## gray As [R-3m]
DFT-LDA results
volume: 20.3 Å3/atom
experiment: volume 21.53 Å³/atom (diffraction)

## hcp Al [P63/mmc]
EAM (force field) results
volume: 16.8 Å3/atom
experiment: Al (Fm-3m): volume 16.41 Å³/atom (diffraction)

## ferroelectric NbLiO3 [R3c]
MACE-MPA-0+D3(BJ) (machine-learned potential) results
volume: 10.8 Å3/atom
experiment: volume 10.55 Å³/atom (diffraction)

## Li2CO3 [C2/m]
DFT (PBEsol) results
volume: 8.9 Å3/atom
experiment: Li2CO3 (C2/c): volume 9.73 Å³/atom (diffraction)

## PtNiAs4 [P2_1/c]
PW91 results
volume: 17.5 Å3/atom

## GaInSb2 [P3m1]
DFT (PBE) results
volume: 33.2 Å3/atom

## gamma-Ge3N4 [Fd-3m]
DFT (PBEsol) results
volume: 10.0 Å3/atom

## Co2Fe [P-3m1]
MEAM (force field) results
volume: 11.4 Å3/atom

## Pt2PBr [R3m]
PBE+D3(BJ) results
volume: 19.7 Å3/atom

## FeLiAs [P4/nmm]
MACE-MPA-0 (machine-learned potential) results
volume: 14.4 Å3/atom
experiment: volume 14.94 Å³/atom (100 K, diffraction)

## thortveitite-type Cd2As2O7
DFT (PBEsol) results
volume: 13.9 Å3/atom
experiment: volume 13.55 Å³/atom (293 K, diffraction)

## SnCoTh [P-62m]
DFT (PBEsol) results
volume: 20.4 Å3/atom

## CdZnSe2 [R3m]
Stillinger-Weber (force field) results
volume: 25.1 Å3/atom

## SiGe7 [P-43m]
PET-OMat-S (machine-learned potential) results
volume: 23.4 Å3/atom

## Zn3MgO4 [P3m1]
DFT (PBEsol) results
volume: 11.8 Å3/atom

## ZnCdO2 [Pm]
DFT (PBE) results
volume: 12.0 Å3/atom